Simulation summary

At the hybrid DFT (HSE06) level, BiAsO4 (I41/a) shows a theoretical Eg (direct) of 4.53 eV. According to hybrid DFT (HSE06), KLaHfO4 (P4/nmm) has a theoretical Eg (direct) of 5.11 eV. At the hybrid DFT (HSE06) level, half-Heusler ThRhSb shows a theoretical Eg (direct) of 1.66 eV. At the DFT (r2SCAN) level, Ca2H3Br (P-3m1) shows a theoretical Eg (direct) of 2.54 eV. At the hybrid DFT (HSE06) level, CuNbO3 (C2/m) shows a theoretical Eg (direct) of 2.25 eV. As measured, CuNbO3 (C2/m) has a smallest direct gap of 2.09 eV (powder, diffuse reflectance). At the hybrid DFT (HSE06) level, LiAgI2 (I4_1/amd) shows a theoretical Eg (direct) of 3.68 eV. According to HSE06+D3, PbCl2 (P4/nmm) has a theoretical Eg (direct) of 4.56 eV, a theoretical density of 6.06 g/cm^3 and an E_compound − E_competing phases of 68 meV atom⁻¹. When PbCl2 (Pnma) is measured, the band gap is 4.86 eV (probably a direct gap, at an unstated temperature, from optical spectra, on microcrystals embedded in NaCl). When PbCl2 (cotunnite, Pnma) is measured, the density is 5.8 g/cm³. At the hybrid DFT (HSE06) level, ordered Cs0.5Li0.5H (Fd-3m) shows a theoretical Eg (direct) of 4.61 eV.